Simulation summary

| Formula | Symmetry | Case | Method | Remark | Calculated smallest direct gap [eV] | lab value |
|---|---|---|---|---|---|---|
| α-Zr₂N₂S | - | +2.4% biaxial strain in the (11-20) plane, other dimensions held | HSE06@PBE | - | 2.778 | - |
| InGa3P4 | R3m | +2.4% uniaxial strain along [1-100] | PBE | - | 0.711 | - |
| ZnCl₂ | R-3m | at 1.5 GPa | HSE06@PBE | - | 5.781 | - |
| CdCl₂ | R-3m | - | GW (G₀W₀@PBE) | - | 5.521 | band gap 6.4 eV (single crystal, near-normal-incidence reflectance) |
| brookite TiO₂ | - | +1% biaxial strain in the (001) plane | LAK | - | 2.926 | unstrained TiO2 (brookite, Pbca): band gap 3.0 eV |
| cubic TaNaO₃ | - | - | HSE06 | - | 4.399 | TaNaO3 (orthorhombic perovskite, Pnma): band gap 4.0 eV |
| SnGeSi14 | P-42m | +3% uniaxial strain along [001] | HSE06@PBE | - | 0.765 | - |
| Ge3N4 | I-43d | - | LDA | - | 1.966 | - |
| ordered SrHf₀.₅Zr₀.₅O₃ | P4/mmm | - | HSE06@PBE | - | 5.455 | - |
| ZrGe₂SiO₈ | P3m1 | - | HSE06 | - | 5.115 | - |
| ordered Ga₀.₅Al₀.₅N | P3m1 | -1% biaxial strain in the (0001) plane | GLLB-SC | - | 4.638 | - |
| rhombohedral NaAsF6 | R-3 | - | GW (G₀W₀@PBE) | - | 9.444 | - |
| Al₂BiScO₆ | R3 | +1% biaxial strain in the (0001) plane | HSE06 | - | 4.243 | - |
| BiCd₂I | - | 2D form | HSE06 | - | 0.223 | - |
| Al₇YN₈ | P4/mmm | at 4.5 GPa | r2SCAN | - | 0.804 | - |
| InBNP | P3m1 | - | HSE06 | - | 0.696 | - |
| WMoS3Se | P3m1 | -3.6% uniaxial strain along [0001], other dimensions held | PBE | - | 1.309 | - |
| Zn₂Cd₃CaO₆ | P3m1 | - | PBE | doubtful: the gap is so narrow that the bands may be crossed or inverted | 0.066 | - |
| ordered W₀.₂₅Mo₀.₇₅Te₂ | Pmm2 | +1.6% biaxial strain in the (010) plane, other dimensions held | HSE06@PBE | - | 1.359 | - |
| AlLi₃H₆ | R-3 | +3% uniaxial strain along [0001] | HSE06@PBE | - | 4.824 | - |
| Ti3SnS8 | - | sheet | r2SCAN | doubtful: the gap is so narrow that the bands may be crossed or inverted | 0.110 | - |
| MgZn2Te3 | P-4m2 | +2.25% shear strain between [100] and [001] | HSE06@PBE | - | 2.354 | - |
| ordered Sc₀.₈In₀.₂N | I4/mmm | +1.5% biaxial strain in the (001) plane, other dimensions held | PBE | - | 0.279 | - |
| RbGeBrI2 | Cm | +3.6% uniaxial strain along [001] | PBEsol | - | 0.894 | - |